Simulation summary

Within rev-vdW-DF2, Sc2CBr2 (R-3m, no. 166) is found to have a volume of 19.8 Å³ per atom. Within r2SCAN, YIn6P7S28 (I-4, no. 82) is found to have a volume of 25.3 Å³ per atom. Ca2YS3 (C2/m, no. 12) was studied in r2SCAN, where its volume equals 22.2 Å³ per atom. Within r2SCAN, TlCu2Br3 (Cmcm, no. 63) is found to have a volume of 27.2 Å³ per atom. Within PBEsol, YRh2Zn3 (Pma2, no. 28) is found to have a volume of 16.2 Å³ per atom. Within r2SCAN, hexagonal perovskite Ba5Ta4O15 is found to have a volume of 14.4 Å³ per atom. Experiment gives it a volume of 14.29 Å³/atom (298 K, diffraction). Within r2SCAN, ZrPtSi (Pnma, no. 62) is found to have a volume of 16.4 Å³ per atom. In experiments on it, the volume is 16.17 Å³/atom (295 K, diffraction). TiSnO4 (P21212) was studied in r2SCAN, where its volume equals 11.0 Å³ per atom. L12 Pt3Pb (Pm-3m, no. 221) was studied in r2SCANh, where its volume equals 17.0 Å³ per atom. Experiment gives it a volume of 16.71 Å³/atom (diffraction). Within r2SCAN, Li7TaO6 (R3) is found to have a volume of 9.1 Å³ per atom. Within r2SCAN, LaAuSi (I41md, no. 109) is found to have a volume of 23.4 Å³ per atom. BaAg3Sb2 (P6/mmm, no. 191) was studied in r2SCAN, where its volume equals 26.2 Å³ per atom. Within r2SCAN, Lu2RhIr (Fm-3m, no. 225) is found to have a volume of 18.5 Å³ per atom. LuBe13 (Fm-3c, no. 226) was studied in r2SCAN, where its volume equals 9.2 Å³ per atom. NaPdAg (Imma, no. 74) was studied in r2SCAN, where its volume equals 19.2 Å³ per atom. CaLuC4 (C2/m, no. 12) was studied in r2SCAN, where its volume equals 14.0 Å³ per atom. PbBi6Te10 (R-3m, no. 166) was studied in HSE06+D3, where its volume equals 32.4 Å³ per atom. Experiment gives it a volume of 33.75 Å³/atom (diffraction). Within r2SCAN, Rb2Sn2O3 (R-3m, no. 166) is found to have a volume of 23.3 Å³ per atom. As measured, it has a volume of 23.07 Å³/atom (diffraction). Within r2SCAN, LaCeTaO6 (P321, no. 150) is found to have a volume of 14.2 Å³ per atom. NaSb(PO4)2 (C2/m) was studied in r2SCAN, where its volume equals 12.8 Å³ per atom. Within r2SCAN, K2NaNbO4 (Amm2, no. 38) is found to have a volume of 17.1 Å³ per atom. Ba4ZnTiTa2O12 (P4/mmm, no. 123) was studied in r2SCAN, where its volume equals 13.4 Å³ per atom. Within r2SCAN+D3, NbAs2S2 (P3m1, no. 156) is found to have a volume of 20.5 Å³ per atom. PbBiTe4 (P-3m1, no. 164) was studied in r2SCAN+rVV10, where its volume equals 34.3 Å³ per atom.